Within PBEsol, a (010) film of TiGe2 (about 11 Å thick) is found to have a calculated energy gap of 0.00 eV.

the tetragonal CaMoO4 (001) surface in I4_1/a (13.8 Å film) was studied in HSE06@PBE, where its ionisation energy equals 8.50 eV.

Within PBEsol, the (100) surface of ZrTiO4 in Pmma (7.8 Å film) is found to have an ionisation energy of 6.71 eV.

Within rev-vdW-DF2, a sheet of BN in P-6m2 (3 layers) is found to have a calculated energy gap of 4.39 eV. Experimentally, BN (P-6m2) has an optical gap of 5.83 eV (film, 1 layer, UV-vis absorption).